Crystal, Symmetry, System, Theory, Computed energy band gap [eV], lab value
Mg2YAs2, -, "(11-20)-oriented film, film thickness ~11 Å, plane indexed on the ordered lattice, Cd replacing the outermost Mg atoms", HISS+SOC, 0.00, -
rhombohedral InGaNAs(11-20) surface, R3m, t_film = 5.6 Å, HSE06, 0.91, -
perovskite CaRuO3, -, -, HSEsol, 0.00, "band gap 0 eV (a metal, no gap)"
LiSc4AgZn2, C2/m, -, r²SCAN, 0.00, -
tetragonal Cr2B, -, -, PBEsol+SOC, 0.00, "band gap 0 eV (tetragonal, metallic, no gap)"
tetragonal LuAlH5F, I4mm, -, mTASK, 6.45, -
Sr2SeI2, C2/m, -, rev-vdW-DF2, 2.76, -
tetragonal Zr5Al3, I4/mcm, -, HSE06, 0.00, -
monoclinic Mg3Zn2CdS3Se3, Cm, -, HSE06, 2.81, -
orthorhombic CdSnO3(100) surface, -, t_film = 8.4 Å, HSE06, 2.38, bulk CdSnO3 (Pnma): band gap 3.0 eV (powder)
monoclinic Pb3Sn2S2Te3(010) surface, Cm, t_film = 6.5 Å, r²SCAN, 0.54, -
monoclinic AgCd2GaSe4, Cm, -, HSE06, 0.65, "AgCd2GaSe4 (phase not stated): band gap 1.74 eV (77 K, approximate value)"
Ag2AlF5, -, "(010) film, about 14 Å thick (on the ordered crystal's own axes)", HSE06, 2.80, -
orthorhombic Ti4Ni2P3(010) surface, Amm2, t_film = 5.4 Å, HSEsol, 0.00, -
orthorhombic RbNa2Bi, Pmmn, -, vdW-DF, 0.00, -
rhombohedral WSTe, R3m, -, HISS, 0.93, -
triclinic Li2IrBr2Cl4, P-1, -, rev-vdW-DF2, 0.00, -
hexagonal EuHgPb(10-10) surface, P6_3mc, t_film = 8.6 Å, HSE06, 0.00, -
tetragonal TiPt7(100) surface, I4/mmm, t_film = 3.9 Å, HSE06, 0.00, -
MnCu2Al Heusler alloy(110) surface, Fm-3m, t_film = 4.1 Å, HSE06, 0.00, "bulk MnCu2Al (Heusler, Fm-3m): band gap 0 eV (metallic, no gap)"
tetragonal ZrRhAu, I4mm, -, HSE06, 0.00, -
tetragonal TaFePt2(100) surface, I4/mmm, t_film = 5.7 Å, HSE06, 0.00, -
WMo3ReS10, Cm, "sheet, 1 layer", BEEF-vdW, 0.00, -
TaRuGe, P-6m2, "(11-20) surface, 10.6 Å film", GAM, 0.00, -
Cr2NbMoN4, P3m1, -, r²SCAN, 0.00, -
trigonal ZnNbF6(11-20) surface, P312, t_film = 12.5 Å, PBEsol, 0.00, -
HfNi5RuZn, Amm2, -, PBEsol, 0.00, -
rhombohedral AuCoS2, R-3m, -, TASK, 0.57, -
monoclinic Sc4GeO8, C2/m, -, HISS, 6.15, -
monoclinic TaSn3S4Se4, Pm, "2D slab, thickness 1 layer", rVV10, 0.00, -
monoclinic MgCdHf2Ti2O10, Cm, -, HSE06, 4.78, -
LiBa2CuP2, P-6m2, "(11-20) surface, 4.3 Å film", HISS, 1.17, -